DFT results

compound, space group, case, theory, result, measured
BeSrSi, P63/mmc, -, DFT-PBE, volume 21.5 Å³/atom, -
Ba2H3I, P-3m1, -, DFT (r2SCAN), density 4.71 g/cm³; energy above competing phases -13 meV/atom; cohesive energy 3.11 eV/atom, -
AgIrLaGe2, P4/nmm, -, DFT (r2SCAN), formation energy -0.71 eV/atom, -
Lu2O2S, P63/mmc, (10-10) surface, DFT (r2SCAN), ionization potential 5.91 eV, -
Ru3Ni3ScP4, P-6m2, -, DFT (r2SCAN), formation energy -0.73 eV/atom, -
isolated zirconium in 2-nm-thick HfO2 atop 1.3-nm-thick SiO2, -, -, HSE06 trap levels in a Markov noise model with charge-sheet steps, log10 of the telegraph noise in µV 1.96, -
SnMgI4, C2/m, -, hybrid DFT (HSE06), calculated band gap 2.68 eV, -
Na3Si5B3O16, P63, -, DFT-PBEsol, density 2.76 g/cm³, -
Pd3Li4H3, P4/mmm, -, DFT (r2SCAN), formation energy -0.43 eV/atom, -
TlPt3, Pm-3m, (110) facet, r2SCAN+rVV10, surface energy 1.54 J/m2, -
Rh2KP2, I4/mmm, -, vdW-DF3-opt2, volume 19.5 Å³/atom, volume 19.59 Å³/atom (diffraction)
"Si: silicon with 3 B added and 4 Si removed, in charge state −1, structure 8905aa", -, -, PBEsol, energy from the start -1.07 eV, -
K3Cu3As2, R-3m, (0001) surface, r2SCAN+rVV10, ionisation energy by the slab's functional 2.24 eV; electron affinity by the slab's functional 0.89 eV, -
AuBO3, C2/c, -, r2SCAN+rVV10, magnetic moment 0.00 μB/atom, -
Cu3NaGe2O6, C2/m, -, DFT (r2SCAN), volume 11.1 Å³/atom, -
TaS2Cl2, C2/m, -, hybrid DFT (HSE06), calculated least direct gap 2.21 eV, -
BeBaS2, C2/c, (111) facet, r2SCAN+rVV10, surface energy 0.50 J/m2, -
Ca3Ag2K2Br10, C2/m, -, r2SCAN+rVV10, formation energy -1.79 eV/atom, -
IrSi2, C2/m, -, DFT (r2SCAN), magnetic moment 0.00 μB/atom, -
CaRb2H4, I4/mmm, -, DFT (r2SCAN), magnetic moment 0.00 μB/atom, -
"MoTe2:Nb ([Nb] = 10^19.8 cm⁻³, growth temperature 550 °C, anion share 0.7)", -, -, HSE06 defect energies with mass action, log10 of the holes per cm³ 19.22; supersaturation -0.342 eV, -
alpha-Ga2O3, R-3c, -, DFT (r2SCAN), formation energy -2.07 eV/atom, Ga2O3 (C2/m): formation enthalpy -1089 kJ/mol (298.15 K)
RuGdSi, P4/nmm, -, DFT (r2SCAN), volume 19.6 Å³/atom, volume 19.11 Å³/atom (diffraction)
Al4Si2C5, R-3m, -, DFT (r2SCAN), mean surface energy of the equilibrium shape 1.47 J/m²; share of the equilibrium shape on its main form of face 53 %; flatness of the equilibrium shape 1.52; elongation of the equilibrium shape 1; sphericity of the equilibrium shape 0.82; formation energy of a 5 nm particle -0.029 eV per atom, -
SnZnF6, Pn-3, -, hybrid DFT (HSE06), volume 15.0 Å³/atom, SnZnF6 (R-3): volume 13.55 Å³/atom (diffraction)
AcRhGe, P4/nmm, (001) surface, DFT (r2SCAN), work function 2.61 eV, -
orthorhombic CaGe2O5, -, -, DFT (r2SCAN), calculated band gap 3.77 eV, -
AgSrAs, P4/nmm, -, r2SCAN+rVV10, magnetic moment 0.00 μB/atom, -
Ni2P, Fm-3m, -, DFT-PBE, volume 12.1 Å³/atom, Ni2P (P-62m): volume 11.17 Å³/atom (diffraction)
GaAlPS, R3m, -, r2SCAN+rVV10, volume 20.9 Å³/atom, -
Pt2ScSi2, C2/m, -, DFT-PBEsol, formation energy -0.98 eV/atom, -
Cs2SiF6, Fm-3m, -, DFT (r2SCAN), calculated band gap 8.09 eV, -